Computed values

Ba2ScSbO6 (space group Fm-3m) was studied in PET-OMAD-S (machine-learned potential), where its volume per atom equals 14 A^3/atom.
Within r2SCAN, Mn3Co5RuBi3 (space group Imm2) is found to have a ρ of 11.19 g/cm3, an average nearest-neighbor distance of 2.643 angstrom, a lattice constant a of 4.355 angstrom, a b-axis lattice constant of 13.09 angstrom, a lattice parameter c of 6.179 angstrom and a mean interatomic distance between ruthenium and its 8 nearest neighbouring atoms of 2.706 angstrom.
CsCu₂BiCl₆ (space group R-3) (-1% uniaxial strain along [0001]) was studied in PBEsol (remark: without LO-TO splitting), where its top zone-centre optical mode equals 279 cm^-1.
Within r2SCAN0, Cd₄Mg₂Se₅Te (space group P3m1) (at 0.5 GPa) is found to have a volume per atom of 28 A^3/atom.
Within PBEsol, Zr₄BN₃ (space group Pm-3m) (remark: without LO-TO splitting) is found to have a top zone-centre optical mode of 586 cm^-1.
In experiments on unstrained InSb (zincblende, F-43m), the highest zone-centre phonon is 179.6 cm⁻¹ (300 K, polarized micro-Raman). Within PBEsol+D3(BJ), wurtzite InSb (space group P63mc) (+1.5% shear strain between [0001] and [1-100]) (remark: without LO-TO splitting) is found to have a top zone-centre optical mode of 183 cm^-1.
Within SevenNet-0 (machine-learned potential), LuAu₅ (space group F-43m) is found to have a Voigt–Reuss–Hill shear modulus of 16.28 GPa, an E_VRH of 46.69 GPa, a C11 of 127.9 GPa, a C12 of 113.9 GPa, a C44 of 28.32 GPa and a polycrystalline Poisson's ratio ν (Hill average) of 0.434.
Mg₄SSe₂Te (space group R3m) was studied in optB88-vdW, where its theoretical min. direct gap equals 1.496 eV.